Simulation summary

r2SCAN+U predicts that SrMnO2(SO4) (P21) has a density of 3.80 g/cm^3 and a formation energy ΔE_cp relative to the most competing phases of 61 meV atom⁻¹.
DFT (r2SCAN) predicts that TaVGe2 (Pbam) (no spin) has a formation energy from the elements of -0.19 eV per atom.
hybrid DFT (HSE06) gives BeMnAlBO6 (C2) a HSE06 Young's modulus of 392 GPa, a HSE06 shear modulus G of 160 GPa, a K_HSE06 of 240 GPa and a specific modulus of elasticity of 94.1 GPa cm³/g.
DFT (r2SCAN) gives Li3MgFe4As4(001) (Pmm2) a γ_surf of 0.51 J m⁻².
r2SCAN+rVV10 gives SnNb2O5 (Pc) a formation energy from the elements of -2.51 eV per atom.
r2SCAN+rVV10 predicts that ScPdAs (Pnma) has a volume of 16.9 A^3/atom.
hybrid DFT (HSE06) predicts that CaY2Po4 (C2/m) has a calculated bandgap energy of 1.16 eV.
r2SCAN+U predicts that NbV2O6 (Cc) has a largest atom-resolved magnetic moment of 1.38 μB, a magnetisation μ_0M of 0.33 T and an energy change from FM to the most stable non-FM ordering of 6 meV per magnetic atom.
DFT (r2SCAN) predicts that ScFe2Si2 (I4/mmm) has a volume of 14.4 A^3/atom. Measurements on ScFe2Si2 (Pbcm) find a volume of 13.44 Å³/atom (diffraction).
DFT (r2SCAN) gives MnGa2Si3 (Cmmm) a formation energy from the elements of -0.05 eV per atom.
DFT (r2SCAN) gives ScW2N5 (P-3) a volume of 14.9 A^3/atom.
DFT (r2SCAN) gives Ca3Zr4As3 (P4/nbm) a formation energy from the elements of -0.88 eV per atom.
DFT (r2SCAN) predicts that terbium(III) hydride (Pm-3n) (remark: 4f moments left out) has a net spin moment of 0.00 Bohr magnetons per atom.
r2SCAN+U predicts that Al2Mo4O9 (P-3) has a modulus of elasticity in shear of 93 GPa and a Young's modulus of 243 GPa.
DFT (r2SCAN) gives Gd2NbO5 (C2/m) a formation energy from the elements of -3.44 eV per atom.
hybrid DFT (HSE06) predicts that TlLa2InO6 (P21/c) has a net spin moment of 0.00 Bohr magnetons per atom.
r2SCAN+U predicts that Sr2TiTaO6 (P21/c) has a calculated minimum direct band gap of 0.91 eV.
DFT (r2SCAN) gives BaVO3 (P63/mmc) (remark: the magnetic order is undecided) a largest atom-resolved magnetic moment of 1.34 μB, a magnetisation μ_0M of 0.00 T and a Fermi-level spin polarization magnitude of 0.00 %.
DFT (r2SCAN) gives Sc5Nb3Fe6Be9Al (R3m) a largest atom-resolved magnetic moment of 2.33 μB, a magnetisation μ_0M of 0.28 T, a Fermi-level spin polarization magnitude of 17 % and an energy change from FM to the most stable non-FM ordering of 10 meV per magnetic atom.
r2SCAN+U gives NiAl2O4 (Imma) an incompressibility of 208 GPa.
DFT (r2SCAN) gives BaAu3GaS4 (P-1) a calculated bandgap energy of 2.20 eV.
DFT (r2SCAN) predicts that CuZn9O10 (P1) has a modulus of elasticity in shear of 39 GPa and a Young's modulus of 107 GPa.
DFT (r2SCAN) gives Li4Fe3CoAs4 (P-42m) a net spin moment of 0.08 Bohr magnetons per atom.
DFT (r2SCAN) gives the (113) surface of FeAg (P4/mmm) a γ_surf of 1.41 J m⁻².
DFT (r2SCAN) predicts that La3ScGe3 (P-62m) (remark: the magnetic order is undecided) has a net spin moment of 0.03 Bohr magnetons per atom.
r2SCAN+U predicts that lanthanum nickel manganese oxide (R-3) has a formation energy from the elements of -2.75 eV per atom.
r2SCAN+rVV10 predicts that AgHf2Se4 (P2/m) has a volume of 24.1 A^3/atom.
r2SCAN+rVV10 gives HgSb2S(0001) (R3m) (remark: may be polar) a γ_surf of 0.24 J m⁻².
hybrid DFT (HSE06) predicts that AgScS2 (I41md) has a calculated minimum direct band gap of 2.56 eV and a calculated E_g (with SOC) of 1.52 eV.
DFT (r2SCAN) gives ZrSi6 (I41/amd) a net spin moment of 0.00 Bohr magnetons per atom.
r2SCAN+rVV10 predicts that LiZn3Sc2S6 (R3m) has a net spin moment of 0.00 Bohr magnetons per atom.
DFT (r2SCAN) gives Ga5RuO4 (P2/m) a formation energy from the elements of -1.34 eV per atom.